First-principles data

Task: estimate the PBEsol result for TaWC2 in P-6.
Answer: volume 11.4 Å³/atom

Task: estimate the PBEsol result for WCr2Si6 in C222.
Answer: formation energy -0.41 eV/atom

Q: What does PBE give for the (11-20) surface of CuInSe2 in P3m1 (6.1 Å film)?
A: The ionization energy is 5.02 eV.
When CuInSe2 (I-42d) is measured, the ionisation energy is 5.65 eV (single crystal, (011) face, photoelectron spectroscopy).

Q: What does HSE06@PBE give for an ultrathin sheet of MoWSe4 in Pmmn (1-layer)?
A: The electron affinity is 3.28 eV.

Q: What does PBE give for a SnMn3(0001) slab in P63/mmc (t_film = 4.3 Å)?
A: The density of states within about 0.2 eV of the Fermi level is 1.098 states/eV per atom, the spin polarisation near the Fermi level is -55.60 % and the largest spin moment on one atom is 3.246 μB.

Task: estimate the PBEsol result for a NbTiSi2(0 1 0) slab in Cmmm (t_film = 4.5 Å).
Answer: density of states within about 0.2 eV of the Fermi level 0.633 states/eV per atom

Task: estimate the r2SCAN result for a neutral vacant potassium site (Va(K)) in AlAgRbKF6 in F-43m (40-atom supercell, referenced to the pure elements) (remark: doubtful: it includes the strain energy of another functional's geometry).
Answer: formation energy 5.14 eV

Q: What does PBEsol give for titanium disulphide in P-3m1?
A: The density of states within about 0.2 eV of the Fermi level is 0.195 states/eV per atom and the mean Fermi velocity is 3.510 10⁵ m/s.

Q: What does LDA give for a Pt2Mo-type Ni2V(1 1 0) slab (t_film = 6.1 Å) (remark: doubtful: it includes the strain energy of another functional's geometry)?
A: The surface energy is 2.96 J/m2.

Q: What does PBE give for a (0 1 0) slab of sinoite (disilicon dinitride oxide) (t_film = 11.1 Å)?
A: The ionization energy is 6.57 eV.

Task: estimate the HSE06@PBE result for W4S7Se in Cm.
Answer: calculated widest gap near the Fermi level 1.337 eV and calculated gap between filled and empty levels 1.337 eV

Q: What does PET-OMat-S (machine-learned potential) give for a neutral vacant selenium site (Va(Se)) in zincblende beryllium selenide in F-43m (54-site supercell, μ_Se at the Se-rich limit)?
A: The formation energy is 4.83 eV.

Task: estimate the PBEsol result for a CV2(10-10) slab in P-3m1 (t_film = 9.9 Å).
Answer: surface energy 3.55 J/m2

Q: What does SevenNet-0 (machine-learned potential) give for a Ta2ZrC3(0 1 0) slab in Immm (t_film = 9.1 Å)?
A: The surface energy is 1.59 J/m2.

Task: estimate the PBEsol result for the (010) surface of TiTaSi4 in Amm2 (5.3 Å film).
Answer: surface energy 2.16 J/m2

Q: What does PBE give for the (010) surface of ScNiSi in Pnma (6.0 Å film)?
A: The mean distance to the nearest neighbour is 2.466 Å, the distance between the film's outermost nuclei is 4.173 Å and the shortest distance between two atoms is 2.358 Å.